Simulation summary

| Compound | Space group | Case | Functional | Computed minimum vertical band gap [eV] | expt. |
|---|---|---|---|---|---|
| rhombohedral Al3Ga4PAs6 | R3m | 3 GPa | PBE+D4 | 0.951 | - |
| trigonal GeSi4C5 | P3m1 | with the lattice vectors of SnSi4C5 | HSE06@PBE | 3.856 | - |
| tetragonal TaBa2ScO6 | P4/mmm | - | r²SCAN | 3.337 | TaBa2ScO6 (Fm-3m): band gap 4.66 eV (powder, diffuse reflectance) |
| tetragonal zirconium titanate | P-4m2 | - | GW (G0W0@PBE) | 3.877 | ZrTiO4 (alloy, Pbcn): band gap 3.65 eV (diffuse reflectance at room temperature) |
| rhombohedral Nb2LiNaO6 | R3 | biaxially strained by -3.6% in the (0001) plane | HSE06@PBE | 5.246 | - |
| low quartz (silicon(IV) oxide) | - | biaxially strained by -1.5% in the (11-20) plane | r2SCAN+D3(BJ) | 6.860 | unstrained SiO2 (P42/mnm): optical gap 8.75 eV (single crystal, 290 K, optical absorption threshold) |
| tetragonal Ti4Ca2SrBaO12 | I4/mmm | biaxially strained by +3% in the (001) plane | PBE0+D3(BJ)-ATM | 3.972 | - |
| Hf3ZrO8 | P-42m | +1% biaxial strain in the (001) plane, other dimensions held | PBE0@PBE | 7.078 | - |
| beta-platinic oxide | - | biaxially strained by +2.4% in the (001) plane | HSE06@PBE | 1.736 | - |
| 4H-carborundum | - | - | GW (G0W0@PBE) | 4.314 | SiC (cubic, F-43m): smallest direct gap 6.0 eV (300 K) |
| yttrium monoaluminate perovskite | - | - | HSE06@PBE | 7.604 | - |
| orthorhombic HgZnMgTe3 | Imm2 | biaxially strained by -2% in the (001) plane | r²SCAN | 1.122 | - |